1. tetragonal IrAl4Ge (No. 141): PBEsol with spin–orbit coupling plasma frequency 4.5 eV, v_F,rms 0.73 ×10⁶ m/s, ω_log 20 meV, Allen–Dynes root-mean-square phonon frequency ω_2 26 meV, λ⟨(ħω)²⟩ 230 meV², energy below which phonons contribute 50% of the EPC constant λ 20 meV
2. hexagonal Pt2Te (No. 194): PBEsol with spin–orbit coupling plasma frequency 5.4 eV, v_F,rms 0.61 ×10⁶ m/s, total density of states at E_F (spin up + spin down) 0.56 per eV per atom, λ 0.45, electron–phonon transport coupling constant λ_tr 0.46, λ_tr-weighted median phonon energy 11 meV
3. cubic Ni2HfGa (No. 225): DFT (r2SCAN) plasma frequency 4.4 eV, v_F,rms 0.39 ×10⁶ m/s, ω_log 8.7 meV, Allen–Dynes root-mean-square phonon frequency ω_2 12 meV, λ⟨(ħω)²⟩ 130 meV², energy below which phonons contribute 50% of the EPC constant λ 7.8 meV
4. cubic Er4Sb3 (No. 220): DFT (r2SCAN) plasma frequency 2.4 eV, v_F,rms 0.25 ×10⁶ m/s, ω_log 9.5 meV, Allen–Dynes root-mean-square phonon frequency ω_2 11 meV, λ⟨(ħω)²⟩ 70 meV², energy below which phonons contribute 50% of the EPC constant λ 9.5 meV
5. orthorhombic IrPdB (No. 43): DFT (r2SCAN) plasma frequency 3.4 eV, v_F,rms 0.36 ×10⁶ m/s, total density of states at E_F (spin up + spin down) 0.41 per eV per atom, λ 0.38, electron–phonon transport coupling constant λ_tr 0.37, λ_tr-weighted median phonon energy 13 meV
6. Pd6AlSe2 (I4mm): DFT (r2SCAN) plasma frequency along the a axis 3.2 eV, plasma energy along the c axis 2.1 eV
7. hexagonal close-packed rhenium: PBEsol with spin–orbit coupling plasma frequency 6.4 eV, v_F,rms 0.59 ×10⁶ m/s, total density of states at E_F (spin up + spin down) 0.65 per eV per atom, λ 0.52, electron–phonon transport coupling constant λ_tr 0.50, λ_tr-weighted median phonon energy 16 meV [measured: electron–phonon coupling constant = 0.46 (by McMillan's formula, McMillan formula from Tc and Debye temperature)]
8. orthorhombic ordered TiGe0.5Si1.5 (No. 59): DFT (r2SCAN) plasma frequency along the a axis 3.2 eV, plasma frequency along the b axis 3.5 eV, plasma energy along the c axis 2.0 eV
9. YRhSn (P-62m): PBEsol with spin–orbit coupling plasma frequency 3.2 eV, v_F,rms 0.36 ×10⁶ m/s, total density of states at E_F (spin up + spin down) 0.61 per eV per atom, λ 0.56, electron–phonon transport coupling constant λ_tr 0.72, λ_tr-weighted median phonon energy 6.5 meV
10. rhombohedral Ba2IrCu (No. 160): DFT (r2SCAN) plasma frequency 2.1 eV, v_F,rms 0.43 ×10⁶ m/s, total density of states at E_F (spin up + spin down) 0.33 per eV per atom, λ 0.09, electron–phonon transport coupling constant λ_tr 0.09, λ_tr-weighted median phonon energy 8.7 meV
11. tetragonal Nb3Se2 (No. 139): DFT (r2SCAN) plasma frequency along the a axis 5.0 eV, plasma energy along the c axis 1.0 eV
12. tetragonal Sc2MgIr4Ga (No. 123): DFT (r2SCAN) plasma frequency 5.4 eV, v_F,rms 0.73 ×10⁶ m/s, ω_log 16 meV, Allen–Dynes root-mean-square phonon frequency ω_2 21 meV, λ⟨(ħω)²⟩ 68 meV², energy below which phonons contribute 50% of the EPC constant λ 14 meV
13. hexagonal Zr5CuBi3 (No. 193): PBEsol with spin–orbit coupling plasma frequency 2.7 eV, v_F,rms 0.35 ×10⁶ m/s, ω_log 13 meV, Allen–Dynes root-mean-square phonon frequency ω_2 16 meV, λ⟨(ħω)²⟩ 77 meV², energy below which phonons contribute 50% of the EPC constant λ 14 meV
14. cubic La4As3 (No. 220): DFT (r2SCAN) plasma frequency 2.2 eV, v_F,rms 0.22 ×10⁶ m/s, total density of states at E_F (spin up + spin down) 1.12 per eV per atom, λ 0.89, electron–phonon transport coupling constant λ_tr 0.91, λ_tr-weighted median phonon energy 9.7 meV
15. orthorhombic CuSi (No. 71): DFT (r2SCAN) plasma frequency 6.6 eV, v_F,rms 0.97 ×10⁶ m/s, total density of states at E_F (spin up + spin down) 0.24 per eV per atom, λ 0.30, electron–phonon transport coupling constant λ_tr 0.30, λ_tr-weighted median phonon energy 20 meV
16. cubic SrIrP (No. 198): PBEsol with spin–orbit coupling plasma frequency 2.3 eV, v_F,rms 0.44 ×10⁶ m/s, total density of states at E_F (spin up + spin down) 0.23 per eV per atom, λ 0.26, electron–phonon transport coupling constant λ_tr 0.25, λ_tr-weighted median phonon energy 15 meV